DFT results

When WTaSb2 (P-6m2) is calculated with MACE-MPA-0 (machine-learned potential), the bulk modulus is 161 GPa.
When Li2AgCl3 (Immm) is calculated with DFT (PBEsol), the bulk modulus is 41 GPa.
We ran DFT (PBE) on WZ AlAs and found that its bulk modulus is 67 GPa. Measurements on AlAs (F-43m) find a bulk modulus of 77.2 GPa.
We ran PET-OMat-S (machine-learned potential) on Hf2VO6 (P-3m1) and found that its bulk modulus is 245 GPa.
We ran DFT (r2SCAN) on Cu (Fm-3m) and found that its bulk modulus is 162 GPa. In experiments on it, the bulk modulus is 137 GPa.
When CuCoNi2Al4 (Pmmm) is calculated with PET-OMat-S (machine-learned potential), the bulk modulus is 150 GPa.
We ran DFT-LDA on CuAu-type InGaP2 and found that its bulk modulus is 81 GPa.
We ran DFT (PBEsol) on TiP (Fm-3m) and found that its bulk modulus is 148 GPa.